First-principles data

crystal & symmetry & case & measured & theory & remark & result \\
\hline
HfO$_6$Sr$_2$Ti & #87 & substitutional Ni impurity at the Ti site (Ni$_{Ti}$), 1 in every 4 substituted & - & PBEsol & - & unit-cell edge length a 5.577 Å; unit cell dimension c 7.989 Å; average of the 6 shortest interatomic distances from the doping site 1.903 Å; change in average atomic volume -1.489 % \\
antifluorite Mg$_2$Si(110) surface & - & 6.7 Å thin film & - & r2SCAN+D3(BJ) & - & CBM depth below vacuum 4.02 eV \\
GeNiPdSi(010) surface & #11 & 6.9 Å thin film & - & LDA & - & electron work function 4.74 eV \\
HfSn2Te6 & - & sheet & - & r2SCAN & - & electron work function 5.27 eV \\
Al$_3$GeRu$_4$ & #229 & - & - & PBEsol & - & calculated bandgap 0.00 eV \\
HLi$_4$N(001) surface & #88 & 9.8 Å thin film & - & WC & - & ionization potential 2.39 eV \\
Cu$_2$GaInO$_4$ & #164 & - & - & PBEsol & without LO-TO splitting & highest Γ-point phonon frequency 724 1/cm \\
AlIn$_4$Sb$_5$(11$\bar{2}$0) surface & #160 & 6.8 Å thin film & - & PBEsol & doubtful: the gap is so narrow that the bands may be crossed or inverted & calculated bandgap 0.11 eV \\
GePt$_2$SiTi$_2$ & #115 & ε$_{biaxial}$ = -0.75%, strain plane (001) & - & PBEsol & - & unit-cell edge length a 4.124 Å; unit cell dimension c 5.941 Å \\
InGaSe2 & - & sheet & - & HSE06 & doubtful & CBM depth below vacuum 4.00 eV \\
L10 NiFe & P4/mmm & (110) surface, 10.7 Å film & - & PBE & doubtful & spin polarisation in the vicinity of the Fermi level -72.31 % \\
Bi$_2$STe$_2$ & #160 & - & Bi2STe2 (R-3m): volume = 32.29 Å³/atom (diffraction) & MACE-MPA-0+D3(BJ) (machine-learned potential) & - & mean atomic volume 30.8 Å³ per atom \\
AlN(110) surface & #216 & 9.3 Å thin film & AlN (wurtzite, P63mc): electron affinity = 1.9 eV (298 K) & LDA & - & CBM depth below vacuum 3.37 eV \\
Heusler Co$_2$SnTi(110) surface & #225 & 4.2 Å thin film & - & PET-OMat-S (machine-learned potential) & - & surface formation energy 1.46 J/m^2 \\
C$_3$HfNbTa(010) surface & #44 & 6.7 Å thin film & - & PET-OMAD-S (machine-learned potential) & - & surface formation energy 1.75 J/m^2 \\
O$_5$Ti$_4$(100) surface & #87 & 13.3 Å thin film & - & PBE & - & surface formation energy 1.24 J/m^2 \\
LaNaTe$_2$(10$\bar{1}$0) surface & #166 & 6.6 Å thin film & - & PBEsol & - & surface formation energy 0.58 J/m^2 \\
AgC$_2$ZnZr(100) surface & #119 & 6.1 Å thin film & - & revPBE & doubtful & mean density of states in a window of roughly ±0.2 eV centred on E$_F$ 0.111 states/eV per atom \\
MoS$_3$SeTa & #156 & substitutional Bi impurity at the Ta site (Bi$_{Ta}$), 1 in every 4 substituted & - & PBE+D3(BJ) & - & mean density of states in a window of roughly ±0.4 eV centred on E$_F$ 0.220 states/eV per atom \\
SeZn & - & slab cut parallel to the (110) plane, roughly 12 Å in thickness, outermost Se sites occupied by S & - & PBEsol & - & calculated bandgap 1.67 eV \\
BC$_{15}$ & - & 2D form, distant pair & - & r2SCAN & - & electron work function 5.22 eV \\
ZrWC2 & P-6m2 & - & - & PBEsol & - & mean density of states in a window of roughly ±0.2 eV centred on E$_F$ 0.176 states/eV per atom; avg. Fermi velocity v$_F$ 5.037 10⁵ m/s; Voigt–Reuss–Hill shear modulus 162.0 GPa; VRH-averaged elastic modulus E 413.6 GPa; single-crystal elastic constant C11 555.5 GPa; single-crystal elastic constant C12 192.7 GPa \\
O$_2$Rh & #136 & - & - & optB88-vdW & - & mean density of states in a window of roughly ±0.2 eV centred on E$_F$ 0.663 states/eV per atom \\
AlGa$_2$Li$_3$O$_6$(010) surface & #12 & 4.3 Å thin film & - & HSE06@PBE & - & ionization potential 6.66 eV \\
NbWS2Se2 & P-6m2 & - & - & PBE+D3(BJ) & - & unit-cell edge length a 3.290 Å; unit cell dimension c 12.27 Å \\
HfO$_4$Si(110) surface & #141 & 4.7 Å thin film & - & PBE & - & ionization potential 7.83 eV \\
BN & P-6m2 & neutral N vacancy (site 1 of 2), 48-atom cell, B-rich & - & LDA & doubtful: it includes the strain energy of another functional's geometry & formation enthalpy 5.26 eV \\
MnP-type NiSi & #62 & - & volume = 12.10 Å³/atom (diffraction) & SevenNet-l3i5 (machine-learned potential) & - & mean atomic volume 12.2 Å³ per atom \\
GaIn$_2$LuO$_6$ & #146 & substitutional Cl impurity at the O site (Cl$_{O}$) (site 1 of 2), 1 in every 24 substituted & - & PBE & doubtful & energy of substitution 3.22 eV \\
SrPtSi & P213 & Ba substituting for Sr, 1 in 8 & - & PBEsol & - & unit-cell edge length a 6.495 Å; average of the 20 shortest interatomic distances from the doping site 3.652 Å; change in average atomic volume 1.054 % \\
GeSi3 & P21/m & (010) surface, 7.8 Å film, hydrogen-capped & - & RPBE & - & ionization potential 4.82 eV \\
4H-S$_2$Sn & - & 2D form, 1 layer thick & S2Sn (P-3m1): ionisation energy = 6.44 eV (single crystal, 300 K, slight surface contamination, possible band bending, XPS) & PBE+D3(BJ) & - & ionization potential 6.74 eV \\